Computed values

In₂GaSe₃ in C2/m, substitutional Hg on the In site (next to 1 In and 3 Se), substitution level 1/12 | PBEsol+D3(BJ) | theoretical widest gap in the density of states around E_F: 0.809 eV | theoretical electronic gap between occupied and empty levels: 0.000 eV
argyrodite Li₆PO₅Cl, neutral Li-site vacancy, supercell size: 52 atoms | HSE06 | theoretical widest gap in the density of states around E_F: 5.177 eV | theoretical electronic gap between occupied and empty levels: 2.005 eV | net spin magnetisation per cell: 1 μ_B | maximum local spin moment: 0.835 μ_B
Pb7S3Se4 in Cm, Te substituting for Se (site 1 of 4), 1 in 12 | SG4 | theoretical widest gap in the density of states around E_F: 0.292 eV | theoretical electronic gap between occupied and empty levels: 0.292 eV
tetragonal germanium(IV) oxide, substitutional Mo on the Ge site, substitution level 1/16 | HSE06 (remark: doubtful) | theoretical widest gap in the density of states around E_F: 1.783 eV [lab value: undoped GeO2 (rutile, P42/mnm): band gap = 4.68 eV (10 K, optical absorption)]
tetragonal dizinc titanate | r2SCAN+D3(BJ) | theoretical widest gap in the density of states around E_F: 2.785 eV | theoretical electronic gap between occupied and empty levels: 2.785 eV [lab value: Zn2TiO4 (cubic inverse spinel, Fd-3m): optical gap = 3.56 eV (direct Tauc plot, phase assigned within multiphase powder, diffuse reflectance Tauc plot)]
Cd2ZnSe3 in P3m1 | r2SCAN | theoretical widest gap in the density of states around E_F: 1.117 eV | theoretical electronic gap between occupied and empty levels: 1.117 eV [lab value: Cd2ZnSe3 (alloy, P63mc): band gap = 1.99 eV (295 K, photoluminescence)]
discandium trisulfide in Fddd, substitutional Sb on the Sc site (site 1 of 2), substitution level 1/16 | r2SCAN | theoretical widest gap in the density of states around E_F: 1.125 eV | theoretical electronic gap between occupied and empty levels: 1.125 eV [lab value: undoped Sc2S3 (Fddd): band gap = 2.8 eV]
MgGa₂SnAs₄ in I4̄2m, substitutional Tl on the Ga site, substitution level 1/8 | HSE06 | theoretical widest gap in the density of states around E_F: 0.978 eV | theoretical electronic gap between occupied and empty levels: 0.978 eV